DFT results

formula & symmetry & case & theory & result & observed \\
\hline
KFeSc2S5 & P3m1 & - & r2SCAN & mass per unit volume 2.99 g/cc; cohesive energy per atom 4.75 eV atom⁻¹ & - \\
Nb$_{5}$Zr$_{3}$Mg & I4mm & - & r2SCAN & atomic volume 20.3 Å³/atom & - \\
orthorhombic potassium metatitanate & Cmcm, orthorhombic & - & PBE & mass per unit volume 2.94 g/cc; formation energy with respect to competing phases 12 meV/atom; cohesive energy per atom 5.16 eV atom⁻¹ & density = 3.1 g/cm³ \\
Fe$_{2}$O$_{5}$P & I4$_{1}$md & transition: Néel & r2SCAN+U fit to orders & MFA antiferromagnetic transition temperature T_N by energy-mapping analysis 872 K; Curie-Weiss temperature from energy mapping 511 K; spin-wave bandwidth from exchange constants fitted to magnetic orderings 215 meV; magnon speed from a fit to the energies of magnetic configurations 9.8 km/s & - \\
MnO & P21/c & - & r2SCAN+U & atomic volume 13.9 Å³/atom & MnO (Fm-3m): volume = 10.97 Å³/atom (diffraction) \\
Ba$_{4}$P$_{2}$O & Cmce & - & r2SCAN+rVV10 & atomic volume 31.4 Å³/atom & - \\
Nb2Mo2O11 & C2/m & - & r2SCAN & ΔE$_{f}$ -2.44 eV atom⁻¹ & - \\
Cu3AsSe4 & I-42m & - & HSE06 & calculated band-gap energy 0.42 eV & band gap = 0.88 eV (298 K) \\
Na$_{2}$K$_{4}$S$_{3}$ & Ama2 & - & r2SCAN+rVV10 & atomic volume 26.3 Å³/atom & - \\
FeY$_{2}$SbO$_{7}$ & Imma & - & r2SCAN+U & atomic volume 12.2 Å³/atom & - \\
VCoS$_{2}$ & P3m1 & - & r2SCAN & magnetization M 0.00 Bohr magnetons per atom & - \\
TlPdHfLi & F-43m & - & r2SCAN+rVV10 & mass per unit volume 12.10 g/cc; formation energy with respect to competing phases 78 meV/atom; cohesive energy per atom 4.16 eV atom⁻¹ & - \\